Calculations on Cr2O3 (R-3c) (-3% biaxial strain in the (0001) plane) with PBEsol+U yield a maximum site-projected spin moment of 2.604 μ_B. Experimentally, unstrained Cr2O3 (corundum, R-3c) has an ordered moment of 2.76 μB (for Cr, extrapolated to 0 K).
With DFT (PBE), we obtain for cobalt(II) chromite (F4̄3m) (biaxial ε∥ = -2.25%, (111) plane) a maximum site-projected spin moment of 2.822 μ_B, a strain energy Es of 11.15 meV/atom and a half-trace of the in-plane stress tensor (compression negative) of -7.438 GPa.
Calculations on Na₂SrV₄ (Ima2) with DFT (PBE) yield a maximum site-projected spin moment of 1.110 μ_B.
Calculations on Li7VO6 (R3) with PBE+U yield a maximum site-projected spin moment of 0.000 μ_B.
Calculations on a 2D sheet of CoCrS₂Br₂ (+1% in-plane biaxial strain) with revPBE yield a maximum site-projected spin moment of 2.776 μ_B.
Calculations on cubic perovskite potassium trifluoronickelate (uniaxial strain ∥ [110]: +2.4%) with HSEsol yield a maximum site-projected spin moment of 1.765 μ_B. In the lab, unstrained KNiF3 (cubic, Pm-3m) shows an ordered moment of 2.2 μB (for Ni, 4.2 K).
Calculations on Fe₄Ti₄Si₇ (I4/mmm) with DFT (PBE) yield a maximum site-projected spin moment of 0.960 μ_B.
Calculations on Mn2ZrSnO6 (R3) with LDA+U yield a maximum site-projected spin moment of 4.527 μ_B.
Calculations on EuRh₃Ge₂ (Imma) with PBE+U yield a maximum site-projected spin moment of 6.710 μ_B.
Calculations on cubic lanthanum iron oxide (under 7.5 GPa) with PW91 (remark: doubtful) yield a maximum site-projected spin moment of 2.339 μ_B. When LaFeO3 (Pnma) at ambient pressure is measured, the ordered moment is 4.4 μB (for Fe, 110 K, neutron powder diffraction).
Calculations on DyBi₂O₄F (P4/mmm) with rSCAN yield a maximum site-projected spin moment of 4.845 μ_B.
Calculations on Ru₃NiSi₃ (Pnma) with DFT (PBE) yield a maximum site-projected spin moment of 0.000 μ_B.
Calculations on a 2D sheet of CdFeBr₄ with HSE06 hybrid DFT yield a maximum site-projected spin moment of 3.625 μ_B.
With DFT (PBE), we obtain for honeycomb Li₃Co₂SbO₆ (remark: doubtful) a maximum site-projected spin moment of 2.499 μ_B.
Calculations on ilmenite nickel titanium trioxide (uniaxial strain ∥ [11̄00]: +2.4%) with DFT (PBE) yield a maximum site-projected spin moment of 1.529 μ_B, a strain energy Es of 3.756 meV/atom and a longitudinal stress in uniaxial tension (+) or compression (−) of 5.044 GPa. As measured, unstrained NiTiO3 (trigonal, R-3) has an ordered moment of 2.2 μB (for Ni, 4.2 K).
With r2SCAN meta-GGA, we obtain for Na₄TiCrO₆ (C2/c) a maximum site-projected spin moment of 2.090 μ_B.
With rSCAN, we obtain for CrSBr (Pmmn) (+1.6% uniaxial strain along [001], other dimensions held) a maximum site-projected spin moment of 2.878 μ_B. Measurements on unstrained CrSBr (orthorhombic FeOCl-type, Pmmn) find an ordered moment of 3.09 μB (for Cr, 1.8 K, neutron powder diffraction).
With r2SCAN+rVV10, we obtain for MnCl2 (C2/m) a maximum site-projected spin moment of 4.510 μ_B.
With vdW-DF-cx, we obtain for MoVSe4 (P-6m2) a maximum site-projected spin moment of 0.928 μ_B.
With revTPSS, we obtain for vanadium(IV) oxide (Pmc2₁) (biaxial ε∥ = +1.5%, (001) plane) (remark: not the ground state) a maximum site-projected spin moment of 0.931 μ_B, a strain energy Es of 4.456 meV/atom and a half-trace of the in-plane stress tensor (compression negative) of 4.976 GPa.
Calculations on EuZn₂PAs (P3m1) with DFT (PBE) yield a maximum site-projected spin moment of 6.564 μ_B.
With PBE+U, we obtain for TiCr2O6 (P42/mnm) a maximum site-projected spin moment of 2.390 μ_B.
Calculations on NiTlOF₃ (P2₁) with r2SCAN meta-GGA yield a maximum site-projected spin moment of 1.700 μ_B.
With PBE+U, we obtain for BaYFe₃O₇ (Cmm2) a maximum site-projected spin moment of 4.170 μ_B.
Calculations on Cr8Co4P11As (Pm) with DFT (PBE) yield a maximum site-projected spin moment of 1.460 μ_B.
Calculations on MgEuAg (Pnma) with PBE+U yield a maximum site-projected spin moment of 6.760 μ_B.
With DFT (PBE), we obtain for MnZrO₃ (R3c) (ε_biax = -3% in the (0001) plane, all other strains zero) a maximum site-projected spin moment of 4.254 μ_B, a strain energy Es of 29.45 meV/atom and a half-trace of the in-plane stress tensor (compression negative) of -13.03 GPa.
With WC, we obtain for NiCO3 (R-3c) (spins alternating (0001) planes) a maximum site-projected spin moment of 1.510 μ_B and an energy with respect to the ferromagnetically initialized state of -30.67 meV per Ni atom. Measurements on NiCO3 (R-3c) find an ordered moment of 1.9 μB (for Ni, at 4.5 K, by neutron diffraction, on a powder).
Calculations on Bi2FeAlO6 (R3) (+2.4% biaxial strain in the (11-20) plane) with DFT (PBE) yield a maximum site-projected spin moment of 3.912 μ_B, a strain energy Es of 5.890 meV/atom and a half-trace of the in-plane stress tensor (compression negative) of 2.963 GPa.
Calculations on Rb2Mn6O13 (C2/m) with PBE+U yield a maximum site-projected spin moment of 3.420 μ_B.
With PBE+U, we obtain for Li4In3FeO8 (C2/m) a maximum site-projected spin moment of 4.290 μ_B.
With PBE+U, we obtain for NaTi₂VF₁₁ (C2/m) a maximum site-projected spin moment of 2.610 μ_B.